Crystal & Space group & Case & Theory & Remark & Result & experiment \\
\hline
sodium copper fluoride (Na$_{2}$CuF$_{4}$) & P2$_{1}$/c & (010) facet, 9.2 Å slab & GGA-PBEsol & - & largest on-site spin moment 0.703 μB & - \\
indium tantalum oxide (InTaO$_{4}$) & Pnc2 & neutral Ta-on-In antisite defect, periodic cell with 24 atoms & r²SCAN & doubtful & largest on-site spin moment 0.459 μB & - \\
chalcopyrite AgInS$_{2}$ & - & Mo substituting for Ag, 1 of 8 replaced & mTASK & - & largest on-site spin moment 0.304 μB & - \\
chromium tin sulfide (Cr$_{4}$SnS$_{8}$) & F-43m & (001) facet, 5.0 Å slab & r²SCAN & - & largest on-site spin moment 2.897 μB & - \\
zinc titanium oxide (Zn$_{2}$TiO$_{4}$) & Imma & Ga substituting for Zn (4-fold site), 1 of 8 replaced & mBJ & - & largest on-site spin moment 0.336 μB & - \\
erbium manganese silicide (ErMn$_{2}$Si$_{2}$) & I4/mmm & - & r²SCAN & - & largest on-site spin moment 2.613 μB & ordered moment = 8.9 μB (for Er) \\
TlCoCl3 & P63/mmc & (10-10) surface, 11.7 Å film & r²SCAN & - & largest on-site spin moment 2.588 μB & - \\
DyVO4 & I41/a & (001) surface, 8.3 Å film & GGA-PBEsol & - & largest on-site spin moment 4.886 μB & - \\
trirutile-type NiSb$_{2}$O$_{6}$ & - & - & r²SCAN & - & largest on-site spin moment 1.700 μB & ordered moment = 1.6 μB (for Ni, 1.5 K, neutron powder diffraction) \\
M-type GdTaO4 & C2/c & F substituting for O (4-fold site), 6.25% F & r²SCAN & - & largest on-site spin moment 6.921 μB & - \\
barium rhodium bismuth oxide (BaRhBiO$_{6}$) & P312 & (11-20) facet, 8.1 Å slab & GGA-PBEsol & - & largest on-site spin moment 0.328 μB & - \\
titanium vanadium oxide (TiVO$_{4}$) & P2$_{1}$/m & (001) facet, 17.9 Å slab & GGA-PBEsol & - & largest on-site spin moment 0.720 μB & - \\
tantalum vanadium oxide (Ta$_{2}$VO$_{6}$) & C2/m & - & LDA & - & largest on-site spin moment 2.534 μB & - \\
manganese tin selenide (MnSnSe$_{4}$) & C2/m & - & HSE06 & - & largest on-site spin moment 3.808 μB & - \\
YbMnSb2 & P4/nmm & - & PBEsol+SOC & 4f levels left out; 4f moments left out & largest on-site spin moment 3.514 μB; maximum absolute local orbital moment 0.050 μB & YbMnSb2 (orthorhombic Pnma): ordered moment = 3.17 μB (single crystal, for Mn, single-crystal neutron diffraction) \\
cesium iridium oxide (Cs$_{4}$IrO$_{4}$) & C2/m & (010) facet, 6.7 Å slab & HSE06 & - & largest on-site spin moment 1.694 μB & - \\
V2Cr2GaSe8 & Imm2 & (110) surface, 10.1 Å film & r²SCAN & - & largest on-site spin moment 2.999 μB & - \\
trilayer nickelate La$_{4}$Ni$_{3}$O$_{8}$ & - & - & HSE06 & - & largest on-site spin moment 0.793 μB & - \\
Cr$_{2}$TeO$_{6}$ & - & (001)-cut slab, thickness ≈ 9 Å, S substituted for the outermost O & HSE06 & - & largest on-site spin moment 2.565 μB & - \\
potassium manganese chloride (KMnCl$_{3}$) & P4/mbm & (100) facet, 3.4 Å slab & HSE06+SOC & not the ground state & largest on-site spin moment 4.570 μB; maximum absolute local orbital moment 0.001 μB & - \\
Tl$_{2}$ReCl$_{2}$Br$_{4}$ & C2/m & (110) facet, 11.5 Å slab & GGA-PBEsol & not the ground state & largest on-site spin moment 1.852 μB & - \\
Rb5RhSeO2 & P4/mmm & - & GGA-PBEsol & - & largest on-site spin moment 0.972 μB & - \\
lithium manganese oxide (Li$_{14}$Mn$_{2}$O$_{9}$) & P-3 & - & r²SCAN & - & largest on-site spin moment 3.974 μB & - \\
Ba$_{6}$Mn$_{6}$Zn$_{6}$Se$_{17}$S & Cm & - & LDA & not the ground state & largest on-site spin moment 4.565 μB & - \\
K₂IrCl₂Br₄ & C2/m & (001) slab, 5.8 Å film & HSE06 & - & largest on-site spin moment 0.675 μB & - \\
silver lead manganese chloride (Ag$_{2}$PbMnCl$_{6}$) & R-3 & (10-10) facet, 7.7 Å slab & GGA-PBEsol & doubtful: the result may have an error that comes from the set-up or the analysis & largest on-site spin moment 4.322 μB & - \\
cesium manganese fluoride (Cs$_{3}$MnF$_{7}$) & P4/mbm & - & r2SCAN+rVV10 & - & largest on-site spin moment 2.569 μB & - \\
InCrBF6 & P1 & - & PBEsol+U & - & largest on-site spin moment 3.752 μB & - \\
yttrium vanadium oxide (Y$_{2}$V$_{2}$O$_{7}$) & C2/m & - & GGA-PBEsol & - & largest on-site spin moment 0.774 μB & - \\
iron indium selenide (FeIn$_{2}$Se$_{4}$) & I-42m & - & HSE06 & - & largest on-site spin moment 3.488 μB & - \\
rubidium manganese mercury chloride (Rb$_{2}$MnHgCl$_{6}$) & Fm-3m & (100) facet, 10.8 Å slab & LDA & not the ground state & largest on-site spin moment 4.493 μB & - \\
LiVSi2O6 & C2/c & - & HSE06 & - & largest on-site spin moment 1.644 μB & - \\